Simulation summary

We ran HISS on 8H-ZnS [P63mc] (-2.4% biaxial strain in the (10-10) plane) and found that its calculated lowest direct bandgap is 4.000 eV, its ΔE vs. the undeformed cell is 10.61 meV atom⁻¹ and its average in-plane stress (σ_xx + σ_yy)/2 (tensile > 0) is -3.662 GPa. In the lab, unstrained ZnS (8H, P63mc) shows a band gap of 3.83 eV.
We ran DFT-HSE06 on In4AsPSb2 [I-4] (+1% [001] uniaxial strain) and found that its calculated lowest direct bandgap is 0.515 eV, its ΔE vs. the undeformed cell is 0.504 meV atom⁻¹ and its σ_uniaxial (tensile > 0) is 0.454 GPa.
We ran N12 on MgAl2B2O7 [R32] and found that its calculated lowest direct bandgap is 5.289 eV.
We ran N12 on ThSe2Cl2 [C2/m] (+3% biaxial strain in the (001) plane) and found that its calculated lowest direct bandgap is 1.097 eV.
We ran M06-2X on GaAlAs2 [P2/m] (same cell size and shape as GaAlP2) and found that its calculated lowest direct bandgap is 2.747 eV.
We ran DFT-HSE06 on Ga5AlP6 [P3m1] and found that its calculated lowest direct bandgap is 2.619 eV.
We ran DFT-HSE06 on Zn8S6SeTe [R3m] and found that its calculated lowest direct bandgap is 1.112 eV.
When zincblende BeS (biaxially strained by -1.5% in the (001) plane) is calculated with DD-r2SCANH, the calculated lowest direct bandgap is 7.441 eV.
We ran HISS+SOC on InGaAl4P2Bi4 [Cm] and found that its calculated lowest direct bandgap is 0.307 eV and its directionally averaged hole effective mass (harmonic mean) is 0.054 mₑ.
When HfZr4Se10 [P-3m1] (+1% uniaxial strain along [11-20]) is calculated with DFT-HSE06, the calculated lowest direct bandgap is 1.712 eV.
When AuAlS2 [C2/c] (-0.75% biaxial strain in the (001) plane) is calculated with DFT-PBEsol, the calculated lowest direct bandgap is 1.046 eV.
When chalcopyrite MgSiN2 (under an applied pressure of 10 GPa) is calculated with DFT-HSE06, the calculated lowest direct bandgap is 5.036 eV. As measured, MgSiN2 (Pna21) has a smallest direct gap of 6.35 eV (film, optical transmittance).
We ran evGW@r2SCAN on In5P3AsSb [Cm] (+1.5% biaxial strain in the (001) plane) and found that its calculated lowest direct bandgap is 0.568 eV.
When BaHfAs2O8 [C2/m] (under an applied pressure of 4 GPa) is calculated with HSEsol, the calculated lowest direct bandgap is 5.980 eV.
When CdAl2O4 [P-42m] (same cell size and shape as CdGa2O4) is calculated with DFT-PBEsol, the calculated lowest direct bandgap is 2.140 eV.
When Pb3ZnSe2Te2 [R-3m] is calculated with HSE03, the calculated lowest direct bandgap is 0.766 eV and the directionally averaged hole effective mass (harmonic mean) is 0.183 mₑ.